First-principles data

Crystal & Symmetry & Case & Functional & Remark & Result & measured \\
\hline
orthorhombic FeAlB(010) & Cmcm, orthorhombic & - & RPBE & on (010), nearest to Al & barrier to splitting gaseous H2 in RPBE 0.46 eV; transition-state energy for splitting H2 in RPBE 0.46 eV; energy of H2's fragments side by side in RPBE -0.58 eV & - \\
C in Al32Ga14B2N48 at −2% strain & - & - & VASP (PBEsol, Makov-Payne) & - & (+/−) depth 0.330 eV; optical ionisation energy 1.65 eV & - \\
cubic CeLu3N4 & Pm-3m, cubic & - & GGA-PBE & - & magnetic moment 0.00 μB/atom & - \\
α-tin monoxide & - & - & r2SCAN+rVV10 & - & exfoliation energy 30.5 meV/Å²; exfoliation energy without the dispersion term 13.1 meV/Å² & - \\
silicon containing 10^19.5 boron atoms per cm³, grown in a 10^−2 bar hydrogen atmosphere at 1200 °C and then heat-treated at 475 °C & - & - & HSE (25% exact exchange in Si, 33% in Ge) defect energies with mass action & - & log10 of the holes per cm³ 19.50; log10 of the solubility per cm³ 19.68; supersaturation -0.0864 eV & - \\
CaAs2O6 & P-31m & - & r2SCAN+rVV10 & - & electron effective mass 0.49 m_e & - \\
SiO2: α-quartz with 1 F and 2 H added, in charge state −1, structure 5166e2 & - & - & our DFT code (PBEsol) & - & energy from the start -1.83 eV & - \\
HfN on 2.2 nm HfO2 and 0.5 nm SiO2, oxygen plane with 1 C and 2 N, second plane with 2 O & - & - & our DFT code (PBE) & - & threshold voltage -0.0566 V; log10 of the gate leakage -2.91 A/cm²; channel charge 13.5 10¹²/cm²; effective work function 4.14 eV; work of separation 6.25 J/m² & - \\
tetragonal EuRu2Ga2B & P4/mmm, tetragonal & - & r²SCAN & - & largest atomic moment 6.62 μB; magnetisation 0.00 T; size of the spin polarisation at Fermi level 0.0 %; lead of parallel spins over the best other order -16 meV per magnetic atom & - \\
Hf2N2ICl & P-3m1 & (0001) surface & r2SCAN+D4 & - & surface energy 0.08 J/m2 & - \\
SrBrCl & Pnma & - & an estimate of Eu²⁺'s light (r2SCAN+U ΔSCF and a learned potential's force constants) & - & estimated Stokes shift of Eu²⁺ 0.20 eV; estimated width of Eu²⁺'s emission band at 300 K 173 meV & - \\
monoclinic K2Bi3F11 & Cm, monoclinic & - & r²SCAN & - & magnetic moment 0.00 μB/atom & - \\
trigonal ordered Ga0.5Al0.5As0.5P0.5 & P3m1, trigonal & - & r2SCAN+rVV10 & - & volume 21.4 Å³/atom & - \\
HfO2: monoclinic HfO2 with 2 C and 1 N added, and 1 O removed, in charge state +1, structure ff4500 & - & - & our DFT code (PBEsol) & - & energy from the start -1.55 eV & - \\
cubic Mn3GaC & Pm-3m, cubic & - & r²SCAN & - & volume 12.6 Å³/atom & volume 11.83 Å³/atom (diffraction) \\
orthorhombic InSnO2(BO3) & Cmc2_1, orthorhombic & - & r²SCAN & - & magnetic moment 0.00 μB/atom & - \\
tetragonal SrPt2Sb2(110) & P4/nmm, tetragonal & - & r²SCAN & - & surface energy 0.68 J/m2 & - \\
monoclinic LaAl4C3N & Cm, monoclinic & - & r²SCAN & - & formation energy -0.60 eV/atom & - \\
BaTh2As3 & P-3m1 & (01-12) surface & r²SCAN & - & surface energy 0.67 J/m2 & - \\
trigonal Sr2TeCl2 & P-3m1, trigonal & - & HSE & - & theoretical band gap 3.87 eV & - \\
KH4F5 & I41/a & - & r2SCAN+rVV10 & - & magnetic moment 0.00 μB/atom & - \\
HfSnGeS6 & P312 & (0001) surface & r2SCAN+rVV10 & - & semilocal ionisation energy 6.78 eV; semilocal electron affinity 5.94 eV & - \\
Re Σ7(21-30) with B and H & - & - & VASP (PBEsol) & - & work of separation 5.63 J/m²; embrittling potency -0.210 eV per solute; boundary expansion 0.318 Å & - \\
monoclinic Li6CaB8O16 & P2, monoclinic & - & r²SCAN & - & energy above competing phases 52 meV/atom & - \\